| Formula | Symmetry | System | Theory | Remark | Result | experiment |
|---|---|---|---|---|---|---|
| Nb4AlC3 | P63/mmc | - | vdW-DF-cx | - | ΔE_f -0.66 eV atom⁻¹ | - |
| GdFeO3-type BaZrS3 | - | - | DFT (PBEsol) | - | average volume per atom 24.3 Å³/atom | - |
| Ba3Ta2Se9 | P21/c | - | HSE06, corrected for spin-orbit coupling | - | ΔE_f -1.45 eV atom⁻¹ | - |
| rhombohedral B4C | R-3m | - | optB88-vdW | - | bulk modulus B 225 GPa | bulk modulus = 240 GPa (ceramic, 298 K, sample density 2514 kg/m3, ultrasonic) |
| Gd3Ga5O12 | Ia-3d | - | hybrid DFT (HSE06) | - | C33 282 GPa; C44 90.8 GPa; C66 90.8 GPa | C44 = 89.7 GPa (garnet, single crystal, 298 K) |
| NiNb2O6 | Pbcn | - | optB86b-vdW | - | Ni spin magnetic moment m_s 1.51 Bohr magnetons | - |
| permingeatite (Cu3SbSe4) | - | - | revPBE | - | computed bandgap energy 0.00 eV | band gap = 0.31 eV (298 K) |
| corundum-type Rh2O3 | - | - | rev-vdW-DF2 | - | ΔE_f -0.82 eV atom⁻¹ | Rh2O3 (phase not stated): formation enthalpy = -383 kJ/mol (298 K) |
| EuO | Fm-3m | - | LAK | - | bulk modulus B 113 GPa | bulk modulus = 110 GPa (298 K) |
| chalcopyrite MnGeAs2 | - | using the r²SCAN-relaxed structure | TASK | - | computed bandgap energy 1.59 eV | - |
| RbOs2O6 β-pyrochlore | - | - | BEEF-vdW | - | average volume per atom 14.9 Å³/atom | volume = 14.37 Å³/atom (300 K, diffraction) |
| zincblende InAs | - | - | vdW-DF3-opt2 | - | C33 73.2 GPa; C44 33.7 GPa; C66 33.7 GPa | C44 = 39.6 GPa (single crystal, 298 K, adiabatic) |
| yttrium aluminum garnet (Y3Al5O12) | - | - | r2SCAN+rVV10 | - | highest phonon frequency as q → 0 including the nonanalytic term 872 cm-1 | - |
| HoRh | Pm-3m | - | r2SCAN+D4 | - | a-axis lattice constant 3.370 angstrom | a = 3.387 Å (CsCl type) |
| IrSi3 | P63mc | - | revPBE | - | a-axis lattice constant 4.795 angstrom; lattice parameter c 6.446 angstrom | a = 4.35, c = 6.63 Å (hexagonal) |
| β-K2SO4 | - | - | BEEF-vdW | - | C33 50.5 GPa; C44 11.3 GPa; C66 17.5 GPa | - |
| beta-FeSe | P4/nmm | - | revTPSS | in its own antiferromagnetic order | net spin moment 0.00 μ_B/atom | - |
| BaAg2SnS4 | I222 | - | r2SCAN, corrected for spin-orbit coupling | - | ΔE_f -0.93 eV atom⁻¹ | - |
| MgIn2S4 | Imma | - | SCAN | - | rigidity modulus μ of the isotropic aggregate 30.6 GPa; Young's modulus (isotropic average) 81.1 GPa; orientation-averaged Poisson's ratio 0.324 | - |
| NbFeSb half-Heusler | - | - | DFT (r2SCAN) | - | rigidity modulus μ of the isotropic aggregate 89.0 GPa; Young's modulus (isotropic average) 229 GPa; orientation-averaged Poisson's ratio 0.287; C11 342 GPa; C12 97.5 GPa; C13 97.5 GPa | - |
| α-Cs3Sb2Cl9 | P321 | - | DFT (r2SCAN) | - | a-axis lattice constant 7.664 angstrom; lattice parameter c 9.362 angstrom | a = 7.633, c = 9.345 Å (diffraction) |
| K2Sn2S5 | C2/c | - | revPBE+D3 | - | average volume per atom 25.8 Å³/atom | - |
| BaSnS2 | P21/c | - | DFT (PBEsol) | - | a-axis lattice constant 6.048 angstrom; b 12.047 angstrom; lattice parameter c 6.203 angstrom; lattice parameter β 96.86 ° | a = 6.092, b = 12.162, c = 6.246 Å (monoclinic, P21/c setting, powder XRD, on the paper's own axes) |
| Ba3Cr2O8 | R-3m | - | r2SCAN+rVV10 | - | binding energy per atom relative to free atoms 5.63 eV atom⁻¹ | - |